TaNi3 (Pmmn), (100) surface, 6.4 Å film by EAM (force field) -> surface formation energy 2.04 J/m2
MgAgN (magnesium silver nitride) (Pnma), (010) surface plane, thickness t = 3.6 Å by DFT-PBEsol (remark: doubtful) -> WF 4.05 eV
PtPdSi2 (P21/m), Ge substituting for Si (site 1 of 2), 25% Ge by rSCAN -> N(E) within ~0.4 eV of E_F 0.249 states/eV per atom
ordered GaTe₀.₅Se₀.₅ (Cm) by DFT (LDA) -> average electron effective mass 0.17 mₑ
SiGe (P1), In substituting for Si (site 6 of 6), 1 in 24 by DFT-PBEsol (remark: doubtful: it includes the strain energy of another functional's geometry) -> ΔE_sub 0.83 eV
Sr₂ScVO₆ (strontium scandium vanadium oxide) (I4/m) by DFT (LDA) (remark: doubtful: it includes the strain energy of another functional's geometry) -> formation energy per atom -3.53 eV/atom
SnSSe (P3m1), N_S (site 1 of 2), 1/8 substitution by PBE+D3(BJ) -> theoretical largest energy gap near the Fermi level 0.285 eV, theoretical electronic gap between occupied and empty levels 0.000 eV; vs lab value: SnSSe (alloy, P-3m1): band gap 1.59 eV (nanostructure, diffuse reflectance)
Ru₃Ir₅ intermetallic (Amm2), V_Ru (q = 0) (site 1 of 3), 32-atom simulation cell by DFT-r2SCAN -> N(E) within ~0.4 eV of E_F 0.957 states/eV per atom
Si4CGe3 (Amm2), neutral Ge vacancy (site 2 of 2), 32-atom cell by GFN1-xTB (tight binding) -> N(E) within ~0.4 eV of E_F 0.243 states/eV per atom
ordered Al₀.₄In₀.₂Ga₀.₄P₀.₆As₀.₄ (Cm) by DFT-PBE -> minimum distance between any two atoms 2.384 Å
orthorhombic SnSe (Pnma) by r²SCAN+rVV10 -> theoretical minimum direct band gap 0.934 eV; vs lab value: smallest direct gap 1.05 eV (orthorhombic layered Pmcn, 300 K, polarised white-light reflection/transmission)
ordered Sc₀.₅In₀.₅N (P4/mmm) by DFT-r2SCAN -> volume per atom 12.1 Å^3/atom
NiCu₂ intermetallic (Fm-3m) by DFT-PBE -> cell parameter a 5.491 Å
(010)-oriented K₂Au₂GeSe₄ surface (Fddd), thickness t = 14.0 Å by DFT-r2SCAN -> IP 5.40 eV
CdS, (110) film, about 10 Å thick, with O for the outermost S by HSE06@PBE -> theoretical minimum direct band gap 1.643 eV
spinel ZnCo₂S₄, Fᵢ (q = 0), 28-atom simulation cell by revPBE (remark: doubtful: the moment doesn't fit the electron count, so bands are partly filled on this k-mesh) -> net spin magnetisation per cell 0.819 Bohr magnetons, largest on-site spin moment 0.630 Bohr magnetons
ordered Si₂.₅Ge₁.₅C (Cm) by DFT (LDA) -> N(E) within ~0.4 eV of E_F 0.154 states/eV per atom
TiVCo₂Si₂ (titanium vanadium cobalt silicide) (Pmn2₁) by DFT-PBE -> N(E) within ~0.4 eV of E_F 0.807 states/eV per atom
PdAg₃ intermetallic (I4/mmm), (100) surface plane, thickness t = 10.3 Å by PET-OMAD-S (machine-learned potential) -> surface formation energy 1.29 J/m2
GaFe3O6 (R3) by r²SCAN+rVV10 -> net magnetic moment μ 1.22 μB per atom
Co₃ZnSi₅ (cobalt zinc silicide) (P3m1), (11-20) surface plane, thickness t = 5.7 Å by WC -> WF 4.56 eV
RhAuPb₄ intermetallic (I422), (100) surface plane, thickness t = 10.7 Å by PET-OMAD-S (machine-learned potential) -> surface formation energy 0.45 J/m2
ordered Na₀.₅Li₀.₅H₂N (Fdd2) by revPBE+D3(BJ) -> volume per atom 8.6 Å^3/atom
(110)-oriented zinc-blende ZnTe surface, thickness t = 4.2 Å by DFT-HSE06 -> IP 5.79 eV; vs lab value: ionisation energy 5.76 eV ((110) face)